Computed values

Q: What does optB88-vdW give for SbTaCl8 (space group Cmmm)?
A: The calculated band gap is 1.27 eV.

Q: What does PBE+D3 give for InGaP2 (space group P3m1, no. 156) (-0.8% (0001) biaxial strain)?
A: The calculated band gap is 0.57 eV.
Experimentally, unstrained Ga0.5In0.5P (alloy, F-43m) has a band gap of 1.85 eV (direct).

Task: estimate the r2SCAN+D3(BJ) result for GaP (gallium phosphide) (+2.4% (001) biaxial strain).
Answer: calculated band gap 1.48 eV
Measurements on GaP (F-43m) find a band gap of 2.24 eV (p-type).

Task: estimate the HSE06@PBE result for gamma-GaSe (space group R3m) (-0.8% biaxial strain in the (0001) plane) (remark: doubtful: the step to a band edge, which was taken from another method's bands, may not hold here).
Answer: calculated band gap 1.61 eV
In experiments on unstrained GaSe (R3m), the band gap is 2.0 eV.

Task: estimate the LDA result for GaAlPSb (space group R3m, no. 160).
Answer: calculated band gap 0.17 eV

Task: estimate the PBEsol result for CrAl2N3 (space group Pmmn, no. 59) (using the TiAl2N3 cell parameters).
Answer: calculated band gap 0.00 eV

Task: estimate the LDA result for Sn2NbSe3Te3 (space group P3m1, no. 156) (using the Sn2VSe3Te3 cell parameters).
Answer: calculated band gap 0.00 eV

Q: What does GW (G0W0@PBE) give for ScGaB2N4 (space group P-42m, no. 111) (-0.8% uniaxial deformation along [110])?
A: The calculated band gap is 3.47 eV.

Task: estimate the HSE06 result for Na2PtO2 (space group Immm, no. 71) (remark: doubtful: the k-points may have missed a band edge, or a crossing of bands).
Answer: calculated band gap 3.12 eV

Q: What does HSE06@PBE give for MgZn3O4 (space group P3m1, no. 156) (-3% (0001) biaxial strain)?
A: The calculated band gap is 2.80 eV.
As measured, MgZn3O4 (alloy, P63mc) has a band gap of 3.83 eV (film, optical absorption).

Task: estimate the GW (G0W0@PBE) result for W2SSe3 (space group Pmn21, no. 31) (-2.25% (001) biaxial strain).
Answer: calculated band gap 1.20 eV

Task: estimate the HSE06@PBE result for BaSrZrSnO6 (space group F-43m, no. 216) (+1.5% uniaxial deformation along [001]).
Answer: calculated band gap 6.05 eV

Task: estimate the PBEsol result for InScO3 (space group P63/mmc, no. 194) ((0001)-plane biaxial strain: +1.5%, cell clamped out of plane).
Answer: calculated band gap 2.16 eV

Task: estimate the LAK result for Sr2TiN2Cl2 (space group I4/mmm, no. 139).
Answer: calculated band gap 0.42 eV

Q: What does r2SCAN give for YPO4 (yttrium phosphate) (space group I41/amd, no. 141) (using the YAsO4 cell parameters)?
A: The calculated band gap is 5.77 eV.
When unstrained YPO4 (I41/amd) is measured, the optical gap is 8.55 eV (powder, 7 K, exciton peak in VUV luminescence excitation spectrum).

Task: estimate the PBEsol result for Cu2GaAl2 (space group P3m1, no. 156) (2 GPa).
Answer: calculated band gap 0.00 eV

Task: estimate the PBEsol result for anti-CdCl2-type cesium oxide.
Answer: calculated band gap 0.93 eV
As measured, it has a band gap of 2.0 eV (n-type).

Q: What does HSE03 give for Ga2Sb3N4As (space group Imm2, no. 44) (using the Ga2Al3N4As cell parameters)?
A: The calculated band gap is 0.00 eV.

Q: What does PBE give for cubic double perovskite Cs2InSbBr6 ((111)-plane biaxial strain: -3%, cell clamped out of plane) (remark: doubtful: so small a gap may close between the k-points)?
A: The calculated band gap is 0.03 eV.

Task: estimate the r2SCAN result for La2FeScO6 (space group R-3) (remark: not the ground state).
Answer: calculated band gap 1.50 eV

Task: estimate the r2SCAN result for Na2O (sodium oxide) (space group Pn-3m, no. 224).
Answer: calculated band gap 1.07 eV

Q: What does vdW-DF-cx give for PdNiGe2 (space group P21/m, no. 11) ((010)-plane biaxial strain: +3%, cell clamped out of plane)?
A: The calculated band gap is 0.00 eV.

Q: What does PBE give for RuNi2AgAl4 (space group R-3m, no. 166) (+3.6% (0001) biaxial strain)?
A: The calculated band gap is 0.00 eV.

Task: estimate the PBEsol0 result for h-scandium nitride (-1% uniaxial deformation along [0001]).
Answer: calculated band gap 2.07 eV
In experiments on unstrained ScN (rock salt, Fm-3m), the band gap is 1.2 eV (ARPES).